[r²SCAN] In3C2F (space group Pm): net magnetization = 0.00 μ_B/atom
[r²SCAN] Sc2MoN4 (space group P21212): average volume per atom = 11.3 Å3/atom
[r²SCAN] Zn3CoTaN4 (space group P1): ρ = 7.10 g/cm3, E_compound − E_competing phases = 97 meV atom⁻¹, cohesion energy = 4.41 eV per atom
[r²SCAN] YNi2 (space group Fd-3m), (211) surface, no spin: surface energy γ = 1.69 J m-2
[r2SCAN+rVV10] SnIr2O7 (space group C2221) (remark: the magnetic order is undecided): net magnetization = 0.07 μ_B/atom
[r2SCAN+U+rVV10] CrTiF8 (space group P-1): average volume per atom = 12.1 Å3/atom
[r2SCAN+U+rVV10] Bi3NiO6 (space group P63/mcm): average volume per atom = 16.0 Å3/atom
[r2SCAN+rVV10] ScZr2NbFe8 (space group R3m): ΔEf = -0.15 eV per atom
[r2SCAN+U+rVV10] Pb9Ti5O28 (space group P-1): E_compound − E_competing phases = 25 meV atom⁻¹
[r²SCAN] VCo3Pd2(001) surface (space group C2/m): surface energy γ = 1.85 J m-2
[r2SCAN+U+rVV10] FeSb3O6 (space group R3c): average volume per atom = 18.6 Å3/atom
[r2SCAN+rVV10] LiY2TaS6 (space group P21/c), no spin: average volume per atom = 19.9 Å3/atom
[GGA-PBEsol] FePtSi2 (space group Pmn21) (remark: the magnetic order is undecided): largest site-resolved magnetic moment = 0.25 μ_B, Js = 0.00 T, unsigned degree of spin polarisation at EF = 0.00 %, FM stabilisation energy against the most favourable competing order = -1 meV per magnetic atom
[r2SCAN+rVV10] TiP3N6 (space group P21) (remark: the magnetic order is undecided): net magnetization = 0.10 μ_B/atom
[r²SCAN] Cu3SiO3 (space group P2221): ρ = 4.67 g/cm3, E_compound − E_competing phases = 313 meV atom⁻¹, cohesion energy = 4.76 eV per atom, D(EF) = 0.37 per eV per atom
[HSE] ilmenite-type magnesium metagermanate (space group R-3): calculated minimum direct band gap = 6.08 eV [experiment: MgGeO3 (Pbca): optical gap 5.68 eV (polycrystal, 295 K, diffuse reflectance)]
[r²SCAN] V2Mn3C3(10-1) surface (space group C2/m): vacuum work function = 4.20 eV
[r2SCAN+U] Cr(OH)Cl2·H2O (space group I41) (remark: not an altermagnet): current spin polarization along the optimal direction = 0.00 %, largest altermagnetic splitting between spin-up and spin-down bands = 0.00 eV, avg. altermagnetic splitting ΔE_avg = 0.000 eV
[r²SCAN] Ru2IrO6 (space group P42/mnm): modulus of elasticity in shear = 110 GPa, E = 290 GPa
[r2SCAN+rVV10] Ga2AlSbTe6 (space group P1): net magnetization = 0.00 μ_B/atom
[r²SCAN] MgRu5 (space group P312): ΔEf = 0.03 eV per atom
[r2SCAN+U+rVV10] Bi2CoSnO6 (space group C2/c): ρ = 8.65 g/cm3
[r²SCAN] YFeAl (space group Pnma): average volume per atom = 19.6 Å3/atom
[r2SCAN+rVV10] Ag4WTe4 (space group P-1): average volume per atom = 24.8 Å3/atom